Ga3AlN4 (P3m1, trigonal), 20 GPa
functional: r2SCAN
calculated bandgap energy: 3.61 eV
experimental value: Ga3AlN4 (alloy, P63mc): band gap 3.95 eV (film, 106 nm, 300 K, spectroscopic ellipsometry)

RbAsF6 (R-3), on the lattice of KAsF6
functional: GW (G0W0 from PBE)
calculated bandgap energy: 9.81 eV

anatase (titania), 6 GPa
functional: HSE06
calculated bandgap energy: 3.52 eV
experimental value: TiO2 (anatase, I41/amd) at ambient pressure: band gap 3.26 eV (powder, 300 K, UV-VIS-NIR reflection spectroscopy)

antiperovskite Sr3PbO (Pm-3m)
functional: PBE0
calculated bandgap energy: 0.00 eV